Computed values

compound  space group  case  experimental value  functional  remark  result
TiRu2IrCo4  C2/m  neutral Ti vacancy, 32-atom cell  -  HSE12  doubtful: the cells may be in different spin or electronic states, so their differences needn't come from the stated change  net spin moment of the cell 37.09 μB
SrCaZr2O6  Pmn21, no. 31  -  -  DFT-r2SCAN  -  calculated band gap 4.45 eV
Hf2TaNbC4  R-3m, no. 166  -  -  DFT-r2SCAN  -  density of states within about 0.4 eV of the Fermi level 0.279 states/eV per atom
(110) VCo4Al5 surface  P4/mmm, no. 123  4.0 Å film  -  DFT-PBEsol  -  surface energy 2.37 J/m2
In2Ga2N3As  P3m1, no. 156  -  -  DFT-r2SCAN  -  density of states within about 0.2 eV of the Fermi level 0.064 states/eV per atom
BaSr4Ca  P4/mmm, no. 123  -  -  DFT-PBEsol  -  volume 50.5 Å³/atom
(100) VPt3 surface  P21/m, no. 11  9.4 Å film  -  MACE-MPA-0 (machine-learned potential)  -  surface energy 1.87 J/m2
Rb2TiBr6  Fm-3m  Sb substituting for Ti, 1 in 4  -  DFT-HSE06  -  calculated gap between filled and empty levels 0.702 eV; net spin moment of the cell 1 μB; largest spin moment on one atom 0.171 μB
D1a MoNi4  -  -  -  DFT-PBEsol  -  formation energy -0.11 eV/atom
(110) CsIF surface  I4/mmm, no. 139  12.3 Å film  -  HSE12  -  ionization energy 6.08 eV
La2SnI2  P-3m1  neutral Sn vacancy, 35-atom cell, from the pure elements  -  SevenNet-0+D3(BJ) (machine-learned potential)  doubtful: it relaxed to a cell whose proportions differ from the given one's by over 8%  formation energy 2.57 eV
GdZnSn2  P4/nmm  -  -  DFT-PBEsol  without LO-TO splitting  highest zone-center phonon frequency 170 cm-1
(100) Cu2ZnO3 surface  Pmmn, no. 59  5.9 Å film  -  r2SCAN+rVV10  -  density of states within about 0.2 eV of the Fermi level 0.757 states/eV per atom
MgY2S3  P-3m1, no. 164  -  -  DFT (LDA)  doubtful: it includes the strain energy of another functional's geometry  formation energy -2.02 eV/atom
indium(III) phosphate (InPO4)  I-4, no. 82  -  -  DFT (LDA)  doubtful: it includes the strain energy of another functional's geometry  formation energy -2.17 eV/atom
(111) L12 ZrPt3 surface  Pm-3m, no. 221  9.2 Å film  -  vdW-DF-cx  doubtful  density of states within about 0.2 eV of the Fermi level 0.513 states/eV per atom
wolframite-type GaTaO4  P2/c  Y substituting for Ta, 1 in 4  -  DFT-PBEsol  -  substitution energy 3.82 eV
(11-20) Pb3Sn2S2Se3 surface  R3m, no. 160  8.4 Å film  -  r2SCAN+rVV10+SOC  doubtful: it includes the strain energy of another functional's geometry  surface energy 0.34 J/m2
Ca4GeP  P4/mmm, no. 123  -  -  DFT-PBEsol  -  density of states within about 0.4 eV of the Fermi level 0.389 states/eV per atom
(110) Ti4AgZn surface  P4/mmm, no. 123  6.2 Å film  -  BEEF-vdW  -  work function 4.29 eV
ZrGe2Si3N8  Imm2, no. 44  Zr_{Ge}×, 28-atom cell  -  DFT-r2SCAN  -  mean outward shift of the defect site's first shell of neighbours 0.122 Å; largest shift of a host atom 0.169 Å
YSc5S6  C2/m  (010) surface, 11.0 Å film  -  DFT-HSE06  doubtful  density of states within about 0.2 eV of the Fermi level 0.331 states/eV per atom
Ca2Pt3InGa4  P-4m2, no. 115  Ca_{Ga}× (site 2 of 3), 30-atom cell, from the pure elements  -  DFT-r2SCAN  -  formation energy 0.75 eV
(100) CuAsSe2 surface  Pna21, no. 33  3.8 Å film  -  DFT-HSE06  -  electron affinity 4.27 eV
Y2Zn2Al  P4/mbm  (100) surface, 13.8 Å film  -  WC  -  density of states within about 0.2 eV of the Fermi level 0.935 states/eV per atom
(110) Y3ScAl4 surface  P4/mmm, no. 123  12.4 Å film  -  DFT-r2SCAN  -  density of states within about 0.2 eV of the Fermi level 0.495 states/eV per atom
Pb2Sn2S3Te  P-1, no. 2  -  -  PET-OMAD-S (machine-learned potential)  -  formation energy -0.44 eV/atom
Mg2ZrAu2Ga2  C2/m, no. 12  -  -  LAK  -  reflectance at 589 nm 40.64 %; refractive index at 589 nm 2.844; extinction coefficient at 589 nm 2.095; refractive index at 193 nm 1.076; extinction coefficient at 193 nm 2.003
VMn3Te8  -  Ga_{Mn} in a sheet, 1 in 9  -  optB88-vdW  doubtful  net spin moment of the cell 27.24 μB
L12-ordered Fe3Pt  -  -  ordered moment 2.7 μB (for Fe)  HISS  -  density of states within about 0.4 eV of the Fermi level 0.624 states/eV per atom; spin polarisation near the Fermi level -72.91 %; largest spin moment on one atom 3.330 μB
Mo4S2Se5Te  Pm, no. 6  Te_{Mo}× (next to 1 S, 3 Se and 2 Te), 24-atom cell, from the pure elements  -  r2SCAN+D3(BJ)  -  formation energy 5.31 eV
Zr6NO  P-31c, no. 163  -  -  DFT-HSE06  -  density of states within about 0.4 eV of the Fermi level 0.440 states/eV per atom